Computed values

1. Ag$_{4}$Sb$_{2}$Sr (space group #166): r²SCAN+rVV10 volumetric mass density 7.86 g/cm3, signed distance to the hull of all other phases (positive above) 16 meV/atom, cohesive energy per atom 3.24 eV atom⁻¹, N(E$_{F}$) 0.14 per eV per atom
2. C14 Laves phase Ru$_{2}$Sm: PBE (remark: 4f moments left out) magnetization M 0.0 μB per atom
3. Br$_{6}$PbPt (space group #82): r²SCAN+rVV10 magnetization M 0.0 μB per atom
4. CrCuO$_{5}$P (space group #15): r²SCANh maximum atomic magnetic moment μ$_{max}$ 2.45 μ_B, net magnetization 0.27 T, min(E$_{non}$-FM) − E$_{FM}$ -24 meV per magnetic atom
5. K$_{2}$NbO$_{6}$Ta (space group #160): r2SCAN calculated direct band gap 2.64 eV
6. PtV (space group #221): PBE magnetization M 1.1 μB per atom
7. Ag$_{2}$IrNa$_{2}$O$_{4}$ (space group #84): r2SCAN volumetric mass density 7.08 g/cm3, signed distance to the hull of all other phases (positive above) 159 meV/atom, cohesive energy per atom 3.78 eV atom⁻¹
8. C$_{2}$ReSc (space group #62): r2SCAN volumetric mass density 9.35 g/cm3, signed distance to the hull of all other phases (positive above) 105 meV/atom, cohesive energy per atom 7.04 eV atom⁻¹, N(E$_{F}$) 0.13 per eV per atom
9. MgMn$_{4}$Te$_{5}$ (space group #20): r²SCAN+rVV10 volumetric mass density 5.96 g/cm3, signed distance to the hull of all other phases (positive above) 20 meV/atom, cohesive energy per atom 3.45 eV atom⁻¹
10. Co$_{14}$Fe$_{3}$Y$_{2}$ (space group #166): r2SCAN maximum atomic magnetic moment μ$_{max}$ 2.78 μ_B, net magnetization 1.49 T, absolute value of the spin polarization at E$_{F}$ 71 %, min(E$_{non}$-FM) − E$_{FM}$ 108 meV per magnetic atom
11. As$_{2}$Be$_{2}$LiNa (space group #129): r2SCAN volumetric mass density 3.46 g/cm3, signed distance to the hull of all other phases (positive above) 18 meV/atom, cohesive energy per atom 3.20 eV atom⁻¹
12. SmMg3Tl2 (space group C2/m): r2SCAN E$_{f}$ -0.3 eV atom⁻¹
13. PbNiO3 (space group Pnma): r²SCAN+U average volume per atom 11 Å³/atom
14. IrO$_{2}$ (space group #205): r2SCAN E$_{f}$ -0.9 eV atom⁻¹; vs expt.: IrO2 (P42/mnm): formation enthalpy = -241.5 kJ/mol, or -0.8343 eV/atom (298 K)
15. Li8Sb2O9 (space group P-1): evGW0 from r²SCAN smallest direct gap from eigenvalue self-consistent GW0 6.47 eV
16. double perovskite La$_{2}$NiO$_{6}$Ru: r2SCAN energy separation between spin-up and spin-down conduction band minima 0.00 eV
17. BCLi (space group #187): PBE E$_{f}$ -0.4 eV atom⁻¹
18. BeInAsTe (space group Pmn21): r²SCAN+rVV10 E$_{f}$ -0.4 eV atom⁻¹
19. BaGeZn (space group #194): r2SCAN volumetric mass density 5.52 g/cm3, signed distance to the hull of all other phases (positive above) -51 meV/atom, cohesive energy per atom 3.05 eV atom⁻¹, N(E$_{F}$) 0.18 per eV per atom
20. Cl$_{6}$LiMn$_{2}$ (space group #43): r²SCAN+U volumetric mass density 2.62 g/cm3
21. Fe$_{2}$Li$_{3}$O$_{8}$ (space group #5): PBE average volume per atom 13 Å³/atom
22. BaAl2ThO6 (space group P4/mmm): r2SCAN E$_{f}$ -3.5 eV atom⁻¹
23. Rb2MgHgF6 (space group Fm-3m): an optimally tuned hybrid (PBE-based, with a spin-orbit correction) calculated band gap indirectness (E$_{dir}$ − E$_{g}$) from the optimally tuned hybrid 0.00 eV
24. Ag$_{3}$ClCrO$_{4}$ (space group #129): r²SCAN+rVV10 average volume per atom 16 Å³/atom; vs expt.: volume = 16.10 Å³/atom (293 K, diffraction)